Calculated properties

Formula & Symmetry & System & Functional & Remark & Result & lab value \\
\hline
cadmium(II) telluride & P4$_2$/mnm, #136 & - & GGA-PBEsol & - & calculated widest gap near the Fermi level 0.794 eV; calculated gap between filled and empty levels 0.794 eV & CdTe (sphalerite, F-43m): band gap 1.5 eV (at Γ) \\
InGa$_6$As$_7$ & R3, #146 & C$_\text{As}$ (site 2 of 3), 1 in 14 & HSE & - & calculated widest gap near the Fermi level 1.197 eV; calculated gap between filled and empty levels 0.000 eV & - \\
KP$_2$BiS$_6$ & P2$_1$, #4 & - & HSE & - & calculated widest gap near the Fermi level 3.164 eV; calculated gap between filled and empty levels 3.164 eV & optical gap 2.3 eV (give or take 0.1, at room temperature, by diffuse reflectance, on a powder) \\
LiAgCl$_2$ & I-42d, #122 & neutral Li$_\text{Ag}$, 32-atom cell & HISS & - & calculated widest gap near the Fermi level 4.936 eV; calculated gap between filled and empty levels 4.936 eV & - \\
CaBi2ZrO6 & R3 & Sn substituting for Bi (site 2 of 2), 1 in 8 & HSE & - & calculated widest gap near the Fermi level 1.786 eV; calculated gap between filled and empty levels 1.413 eV; net spin moment of the cell 1 μB; largest spin moment on one atom 0.195 μB & - \\
YGaAl$_2$N$_4$ & Pm, #6 & - & TASK & - & calculated widest gap near the Fermi level 3.411 eV; calculated gap between filled and empty levels 3.411 eV & - \\
InGa$_3$PSb$_3$ & Amm2, #38 & Sn$_\text{Sb}$ (next to 3 Ga and 1 In), 1 in 12 & HSE & - & calculated widest gap near the Fermi level 0.257 eV; calculated gap between filled and empty levels 0.000 eV & - \\
Sc6WO12 & R-3 & - & DD-r²SCANH & - & calculated widest gap near the Fermi level 5.095 eV; calculated gap between filled and empty levels 5.095 eV & - \\
Ba$_3$La$_4$O$_9$ & R3, #146 & S$_\text{O}$ (site 3 of 3), 1 in 18 & GGA-PBEsol & - & calculated widest gap near the Fermi level 2.774 eV; calculated gap between filled and empty levels 2.774 eV & - \\
InGa3PAs3 & R3m & Pb substituting for In, 1 in 4 & HSE & doubtful & calculated widest gap near the Fermi level 0.373 eV & - \\
BiSeO & I4/mmm & As substituting for Se, 1 in 10 & r²SCAN & - & calculated widest gap near the Fermi level 0.321 eV; calculated gap between filled and empty levels 0.000 eV & - \\
ilmenite-type zinc tin trioxide & R-3, #148 & - & HSE & - & calculated widest gap near the Fermi level 3.357 eV; calculated gap between filled and empty levels 3.357 eV & optical gap 3.7 eV (at an unstated temperature, by optical absorption) \\